Te2As2S (R-3m)
functional: HSE06+D3
volume: 25.0 Å³ per atom

BaAg2BSe4(100) (I-42m, no. 121), 17.0 Å thick layer
functional: r2SCAN+D3(BJ)+SOC
remark: doubtful: it includes the strain energy of another functional's geometry
surface energy: 0.58 J/m²

SrPt2CuSi2(10-10) (P-3m1, no. 164), 14.4 Å thick layer
functional: r2SCAN meta-GGA
mean distance to the nearest neighbour: 2.533 Å
distance between the film's outermost nuclei: 13.01 Å
shortest distance between two atoms: 2.249 Å

MnPd4Cu3Ni (Fmm2, no. 42)
functional: DFT (PBEsol)
density: 10.44 g/cm³
mean distance to the nearest neighbour: 2.547 Å
lattice constant a: 3.767 Å
lattice constant b: 11.13 Å
lattice constant c: 11.08 Å
mean distance from Cu to its 12 nearest neighbours: 2.622 Å

Sc3Rh4Cu (R-3m), (10-10) surface, 6.4 Å film
functional: HSE12
density of states within about 0.2 eV of the Fermi level: 0.315 states/eV per atom

Sr2In3 (Fdd2), neutral Sr vacancy, 30-atom cell, In-rich
functional: r2SCAN meta-GGA
formation energy: 1.21 eV

Ca3Y3AgS8 (R-3m), neutral Ag-on-Y antisite, 30-atom cell
functional: SOGGA11-X
remark: doubtful
calculated widest gap near the Fermi level: 1.930 eV

Ni5Al (P-62m, no. 189), mercury incorporated on the aluminum sublattice (Hg_{Al}), substituted fraction x = 1/6
functional: DFT (PBEsol)
density of states within about 0.4 eV of the Fermi level: 1.431 states/eV per atom
spin polarisation near the Fermi level: -25.54 %
net spin moment of the cell: 7.005 μB
largest spin moment on one atom: 0.289 μB

copper germanium sulfide(010) (Fdd2, no. 43), 16.7 Å thick layer
functional: PET-OMAD-S (machine-learned potential)
surface energy: 0.42 J/m²

SrRh6SiAs3 (P-6m2, no. 187)
functional: HSE06 hybrid DFT
density of states within about 0.4 eV of the Fermi level: 0.337 states/eV per atom

TiRuTaVO8 (Imm2, no. 44)
functional: DFT (PBEsol)
remark: doubtful
mean distance to the nearest neighbour: 1.914 Å

CsNaC2 (Pbcm), neutral H interstitial, 32-atom cell
functional: MGGAC
net spin moment of the cell: 1 μB
largest spin moment on one atom: 0.097 μB

orthorhombic Ge₈MnY₄ (Pmm2), neutral Mn-on-Y antisite defect (site 4 of 4), 26-atom cell
functional: DFT (PBEsol)
mean outward shift of the defect site's first shell of neighbours: -0.012 Å
largest shift of a host atom: 0.043 Å

BaNb6AgO9 (Cm, no. 8), near configuration
functional: DFT (PBEsol)
density of states within about 0.4 eV of the Fermi level: 0.266 states/eV per atom

RuPt2O6 (P-31m)
functional: r2SCAN+rVV10
volume: 11.4 Å³ per atom

lithium peroxide (C2/m, no. 12), magnesium incorporated on the lithium sublattice (Mg_{Li}), 12.5% Mg-doped
functional: DFT-LDA
net spin moment of the cell: 1 μB
largest spin moment on one atom: 0.335 μB

La6AsP2Te3 (P-1), Se substituting for P, 1 in 8
functional: HSE03
density of states within about 0.4 eV of the Fermi level: 0.367 states/eV per atom

IrSiTe (P21/c), (100) surface, 5.8 Å film
functional: revTPSS
electron affinity: 5.04 eV

CaMgLa2(110) (P4/mmm, no. 123), 11.3 Å thick layer
functional: DFT (PBEsol)
surface energy: 0.76 J/m²

La3CuSiS7 (P63, no. 173), tellurium incorporated on the sulfur sublattice (Te_{S}) (site 2 of 3), substituted fraction x = 1/14
functional: r2SCAN meta-GGA
lattice constant a: 10.42 Å
lattice constant c: 5.947 Å
mean distance from the doped site to its nearest neighbour: 2.505 Å
change in volume per atom: 3.173 %

Sc3In3Ga2N8 (C2/m), C substituting for N (site 5 of 5), 1 in 24
functional: r2SCAN meta-GGA
substitution energy: 3.46 eV

Ag2CuSn (Pmmn), (100) surface, 6.9 Å film
functional: r2SCAN meta-GGA
remark: doubtful
density of states within about 0.2 eV of the Fermi level: 0.307 states/eV per atom

BaSiN2 (I-42d, no. 122)
functional: TASK
calculated band gap: 3.34 eV
experiment: BaSiN2 (Cmce): optical gap 4.1 eV (roughly, at an unstated temperature)

Rb4KF5 (I4/m)
functional: DFT-LDA
electron effective mass: 0.48 electron masses